DFT results

We ran DFT-LDA on GeCrTe3 [R-3] and found that its largest single-site spin moment (m$_{max}$) is 2.832 Bohr magnetons. As measured, GeCrTe3 (R-3) has an ordered moment of 3 μB (layered van der Waals crystal, ferromagnetic, single crystal, for Cr, 10 K, magnetization).

We ran rev-vdW-DF2 on a (11$\bar{2}$0)-oriented surface of Pb1 S1 Se1 Sn1 [R3m] (4.2 Å thick layer) and found that its electron affinity is 3.6 eV.